DFT results

With GGA-PBEsol, we obtain for trigonal ordered Mg0.25Zn0.75Se0.5Te0.5 (P3m1) (+1.6% biaxial strain in the (0001) plane) an electron band mass of 0.14 m₀.

Calculations on AlGaAs2 (P-4m2) (+1.6% biaxial strain in the (001) plane, other dimensions held) with GFN1-xTB (tight binding) yield an E_strain of 4.767 meV/atom and a mean in-plane stress (negative in compression) of 1.960 GPa.

Measurements on Zr3Al (Pm-3m) find a volume of 21.18 Å³/atom (diffraction). With AM05, we obtain for Zr3Al (Pm-3m) a volume of 20 A^3/atom.

With MS2, we obtain for CuZr (Cmcm) (+1.5% biaxial strain in the (100) plane) a calculated energy gap of 0.0 eV.

With PET-OMat-S (machine-learned potential), we obtain for trigonal Au-Cu-In-Sn compound Au2CuIn3Sn6 (P3m1) (remark: without LO-TO splitting) a top zone-centre optical mode of 162 cm⁻¹.

Calculations on Ca2WVO6 (P21/c) with PBE+U yield a net spin moment of 0.0 μB per atom.

Calculations on Ag2Cu3NiSi2 (R3m) (at 3 GPa) with PET-OMAD-S (machine-learned potential) yield a volume of 13 A^3/atom.

With revTPSS, we obtain for Sn (Ia-3) (remark: doubtful: it includes the strain energy of another functional's geometry) a ΔE vs. the cubic diamond phase of 42.40 meV/atom.